Computed values

1. TaCu₆Al₅ (#65): HSE06 hybrid DFT mean density of states in a window of roughly ±0.4 eV centred on EF 0.295 states/eV per atom
2. TaVSi (P4/nmm): SevenNet-0 (machine-learned potential) softest optical mode frequency at q = 0 (negative if unstable) 83.78 cm-1
3. La₂CCl₂ (#164): HISS calculated E_gap 1.4 eV
4. BaAsO₃ (#225): MACE-MPA-0 (machine-learned potential) formation enthalpy -2.0 eV atom⁻¹
5. Ni₃CoInBi (#187): HSE06 hybrid DFT mean density of states in a window of roughly ±0.2 eV centred on EF 0.532 states/eV per atom
6. Ag₂As₂SeS (#7): rev-vdW-DF2 formation enthalpy 0.0 eV atom⁻¹
7. FeCuGe (#63), on the lattice of FeCuSi: PBEsol+DMFT largest lasting magnetic moment of any d shell in the paramagnetic regime 0.892 μB, maximum short-time (τ = 0) d-shell moment 1.902 μB, mass enhancement m*/m 2.233
8. KBe2BO3F2 (R32): SevenNet-l3i5 (machine-learned potential) V/N 12 Å3/atom; vs expt.: volume 11.78 Å³/atom (diffraction)